VSeTe (P-6m2) | PBEsol | DOS within ~0.2 eV of E_F 0.657 states/eV per atom | electron spin polarization in an energy window around E_F -25.09 % | largest on-site spin moment 0.744 μ_B
ZrMn (Cmmm), in the NbMn lattice | rSCAN | magnetization M 0.98 Bohr magnetons per atom
GeSi2O6 (C222), +1% [001] uniaxial strain | r2SCAN | strain energy E_s 0.349 meV atom⁻¹ | tension-positive uniaxial stress 0.876 GPa
In2PSb (R3m) | PBE+D3 | formation energy per atom -0.16 eV/atom
Sb2Se3, nanosheet | PBE+D3(BJ) (remark: doubtful) | hole effective mass m_h* harmonically averaged over directions 0.603 m_e
Al2Se2ClBr (Pmm2), +2.4% (001) biaxial strain, out-of-plane dimension fixed | PBE0 | calculated band gap E_g 3.00 eV
NaCl-type SnS | r2SCAN | V/N 24.5 Å³/atom [observed: volume 24.39 Å³/atom (diffraction)]
ZrTi3O8 (P-4m2), P = 8 GPa | PBE | volume change -4.274 %
Sn2ZnS3 (P-3m1) | r2SCAN | mass density 5.111 g/cm3 | average nearest-neighbor distance 2.746 Å | unit cell dimension a 3.921 Å | cell length c 9.735 Å | mean bond length between the S site and its 6 nearest neighbours 2.790 Å
La2Al3Sn (Pmm2) | PBEsol | V/N 25.2 Å³/atom
CoAl (P-3m1) | MACE-MPA-0 (machine-learned potential) | V/N 13.2 Å³/atom
IrPdSi2 (Pmn21), -1.5% isotropic strain within the (001) plane | r2SCAN | largest Ir–ligand distance in the first coordination shell 2.996 Å | strain along the (001) plane normal 1.303 %
InGa2AlSb4 (P1), P1 ordering, 56% unlike pairs | PBEsol | V/N 30.3 Å³/atom
CdHgTe2 (P-6m2), at 1 GPa | LDA | mean carrier speed at the Fermi energy 4.215 10⁵ m/s
TiTaAl4 (Amm2) | PET-MAD-S 1.6 (machine-learned potential) | lowest zone-center optical phonon frequency (negative if imaginary) 167.2 1/cm
In (Fm-3m) | LDA | V/N 24.4 Å³/atom [observed: In (I4/mmm): volume 26.14 Å³/atom (diffraction)]
SrPd2Sb2 (I4/mmm), in the SrPd2As2 lattice | PBEsol | DOS within ~0.2 eV of E_F 0.316 states/eV per atom
La2TiFeO6 (Fm-3m) | LDA | magnetization M 0.39 Bohr magnetons per atom
CdIn4As4S (R3m) | PET-OMat-S (machine-learned potential) | V/N 29.1 Å³/atom
SnSi5 (P21/m), -1% biaxial strain in the (001) plane | r2SCAN | unit cell dimension a 5.568 Å | lattice parameter b 3.931 Å | cell length c 12.00 Å | mass density 3.276 g/cm3 | average nearest-neighbor distance 2.377 Å | shortest Si–neighbor distance in the first coordination shell 2.336 Å
CoPt (Pm-3m) | PBEsol | magnetization M 1.16 Bohr magnetons per atom [observed: CoPt (L1_0, P4/mmm): saturation moment per atom 0.95 μB (sample only partially ordered, neutron diffraction)]
Sn2Se3Te, nanosheet | rSCAN | calculated E_g (direct) 0.289 eV
rocksalt TiN | r²SCAN+rVV10 | V/N 9.4 Å³/atom [observed: volume 9.51 Å³/atom (diffraction)]
NaLiS2 (P63/mmc), +1.5% isotropic strain within the (0001) plane | PBE | electron band mass 0.41 m_e
Mg2AsCl (R3m) | HSE06 | calculated band gap E_g 0.65 eV
ScInAlN3 (Imm2) | PBE | V/N 11.1 Å³/atom
LaH2F (P4/mmm) | PBEsol | formation energy per atom -1.40 eV/atom
BiRuO3 (P4mm) | PBEsol | DOS within ~0.2 eV of E_F 0.489 states/eV per atom
Hf6AlC7 (R-3m) | PBE | formation energy per atom -0.76 eV/atom
Mg4SSeTe2 (I4/mmm) | PBE | electron band mass 0.26 m_e
1T-SnSSe, -0.75% isotropic strain within the (0001) plane | LDA | lowest zone-center optical phonon frequency (negative if imaginary) 150.1 1/cm
Zr2TiSiO8 (I-4m2) | PBE | hole effective mass m_h* harmonically averaged over directions 4.275 m_e